DFT results

We ran PBE0 on Sn2GeSi5 (R3m) (+2% biaxial strain in the (100) plane) and found that its calculated minimum direct band gap is 0.843 eV.

We ran HSE on Cd6S3SeTe2 (P3m1) (+3% (11-20) biaxial strain) and found that its calculated minimum direct band gap is 0.523 eV.

We ran GW (G₀W₀@PBEsol) on cubic lanthanum aluminum oxide (Pm-3m) (-1% (111) biaxial strain) and found that its calculated minimum direct band gap is 5.004 eV. Measurements on unstrained LaAlO3 (R-3c) find a band gap of 5.6 eV (single crystal, optical measurement).

When CdZnSnO4 (Pmma) (+1.6% biaxial strain in the (001) plane) is calculated with HSE06@PBE, the calculated minimum direct band gap is 1.954 eV.

When NaLiNb2O6 (R3) is calculated with LDA, the calculated minimum direct band gap is 3.068 eV.

We ran GW (G₀W₀@PBE) on rutile TiO2 (P42/mnm) (+2.4% biaxial strain in the (110) plane) and found that its calculated minimum direct band gap is 3.053 eV. When unstrained TiO2 (rutile, P42/mnm) is measured, the smallest direct gap is 3.2 eV.

When NaNbN2 (R-3m) (+3% (0001) biaxial strain) is calculated with HSE06@PBE, the calculated minimum direct band gap is 2.474 eV.

When beta-lead difluoride (at p = 2.5 GPa) is calculated with LDA, the calculated minimum direct band gap is 4.365 eV. Experiment gives PbF2 (CaF2 type, Fm-3m) at ambient pressure a band gap of 5.0 eV (approximate).

When Ca3ZnS4 (Pm-3m) is calculated with HSE, the calculated minimum direct band gap is 0.329 eV.

We ran SCAN on ScLuAl2O6 (P-3m1) and found that its calculated minimum direct band gap is 4.860 eV.

When PbZrO3 (Amm2) (+1.5% biaxial strain in the (100) plane) is calculated with r²SCAN, the calculated minimum direct band gap is 3.425 eV.

We ran r²SCAN on ZrGe2SiO8 (Cmm2) and found that its calculated minimum direct band gap is 2.969 eV.

When SrPbTi2O6 (P4/mmm) is calculated with GGA-PBE, the calculated minimum direct band gap is 2.055 eV.

We ran vdW-DF-cx on ScNaF4 (R-3m) and found that its calculated minimum direct band gap is 6.168 eV.

We ran GLLB-SC on Al2PAs (P3m1) and found that its calculated minimum direct band gap is 3.136 eV.

We ran WC on Y2ScAlO6 (P-6m2) (at p = 3 GPa) and found that its calculated minimum direct band gap is 3.085 eV.

We ran RPBE on Al2NP (P-6m2) and found that its calculated minimum direct band gap is 0.898 eV.

We ran GGA-PBE on ScBi2GaO6 (R3) (uniaxial strain ∥ [0001]: -1.5%) and found that its calculated minimum direct band gap is 3.170 eV.

We ran HSE06@PBE on Al4PAs3 (Amm2) (+3.6% shear strain between [001] and [010]) and found that its calculated minimum direct band gap is 1.934 eV.

We ran GGA-PBE on BaCaHf2O6 (P4/mmm) (at p = 5 GPa) and found that its calculated minimum direct band gap is 3.891 eV.

When NaScTe2 (I4/mcm) is calculated with GGA-PBE, the calculated minimum direct band gap is 0.945 eV.

When calcite-type gallium orthoborate (-1.2% (0001) biaxial strain) is calculated with LDA, the calculated minimum direct band gap is 4.258 eV.

When AgLiS (Cmcm) (+1% (010) biaxial strain) is calculated with PBE+D3(BJ), the calculated minimum direct band gap is 2.029 eV.

When KInH2O2 (Pm) is calculated with GGA-PBEsol (remark: doubtful: the gap is so narrow that the bands may be crossed or inverted), the calculated minimum direct band gap is 0.033 eV.